How well do first-principles methods describe KBC4O8 (Cmcm)?

Volume
- calculated, DFT-r2SCAN: 13.22 Å³/atom
- lab: 13.28 Å³/atom (295 K, diffraction)